DFT results

crystal, symmetry, system, functional, remark, highest phonon wavenumber at q = 0 (without LO–TO splitting) [1/cm], measured
PdCuSn2, No. 164, -, r2SCAN meta-GGA, without LO-TO splitting, 215, -
ScInN2, P4/mmm, -, GGA-PBEsol, without LO-TO splitting, 507, -
LuZnSn, No. 216, fixed LuAuSn cell, DFT-LDA, without LO-TO splitting, 163, -
rocksalt niobium(IV) carbide, -, +1.6% biaxial (111) strain at constant perpendicular cell length, GGA-PBEsol, without LO-TO splitting, 508, "unstrained NbC (Fm-3m): zone-centre TO phonon = 17 THz (zone-centre optical mode, TO and LO not distinguished)"
beryllium tungstate, No. 216, -, GGA-PBEsol, without LO-TO splitting, 1084, -
W3Re2, No. 166, -, r2SCAN meta-GGA, without LO-TO splitting, 185, -
3R-calcium disilicide, -, -, PET-OMAD-S (machine-learned potential), without LO-TO splitting, 414, "CaSi2 (layered Zintl phase, R-3m): highest zone-centre phonon = 415 cm⁻¹ (powder, Raman spectroscopy)"
hexagonal vanadium diboride, -, "+1.5% strain along the [11-20] axis, no transverse cell relaxation", PET-OMAD-S (machine-learned potential), without LO-TO splitting, 914, -